Calculations on Li3Pd (Fm-3m, no. 225) with DFT-r2SCAN yield a net magnetic moment of 0.00 μB per atom.
With DFT-r2SCAN, we obtain for the (130) facet of Hf3CuGa3 (Cmcm, no. 63) a surface energy of 1.85 J/m².
With DFT-r2SCAN, we obtain for Tb5Se4 (R-3m, no. 166) a density of 8.05 g/cm³, an energy above competing phases of 26 meV/atom and a states at Fermi level of 0.52 per eV per atom.
With r²SCAN+rVV10, we obtain for ScAgPo2 (P3m1, no. 156) a volume of 31.4 Å³ per atom.
Calculations on Li3Ir2Al4 (P-3m1, no. 164) with DFT-r2SCAN yield a shear modulus of 57 GPa and a Young's modulus of 145 GPa.
Calculations on orthorhombic LuNiO3 with DFT-r2SCAN yield a volume of 10.2 Å³ per atom. As measured, LuNiO3 (P21/c) has a volume of 10.31 Å³/atom (diffraction).
Calculations on As2Se3 (C2/m, no. 12) with r²SCAN+rVV10 yield a shear modulus of 20 GPa and a Young's modulus of 49 GPa. Experimentally, As2Se3 (amorphous) has a shear modulus of 8 GPa. Experimentally, As2Se3 (amorphous, glass) has a Young's modulus of 18.3 GPa.
Calculations on a hydrogen interstitial defect in BeGeN2 (Pna21, no. 33) with r²SCAN, against HSE06's band edges yield a formation energy of interstitial H⁺ at the valence-band top of -0.28 eV.
With DFT-r2SCAN, we obtain for Y2O2Te (I4/mmm, no. 139) a bulk modulus of 86 GPa.
Calculations on HgIn4Se3 (Pmn21, no. 31) with HSEsol yield a calculated least direct gap of 0.24 eV, a density of 5.85 g/cm³ and an energy above competing phases of 117 meV/atom.
With r²SCAN, harmonic, we obtain for ScZr3 (P63/mmc, no. 194) a lowest optical phonon at Γ (negative if imaginary) by r2SCAN of 86 cm⁻¹, a highest phonon at Γ without the LO shift by r2SCAN of 202 cm⁻¹, a lowest phonon among the waves that double the cell (negative if imaginary) by r2SCAN of 66 cm⁻¹, a most imaginary phonon (negative, or 0 if there is none) by r2SCAN of 0 cm⁻¹, a top of the phonon spectrum by r2SCAN of 225 cm⁻¹ and a mean phonon frequency by r2SCAN of 145 cm⁻¹.
With the study of adsorption in BEEF-vdW (on RPBE's structures), we obtain for the (0001) surface of Bi2Se (P-3m1) (slab: large) a spread of the adsorption energy of H over BEEF-vdW's ensemble of 0.08 eV.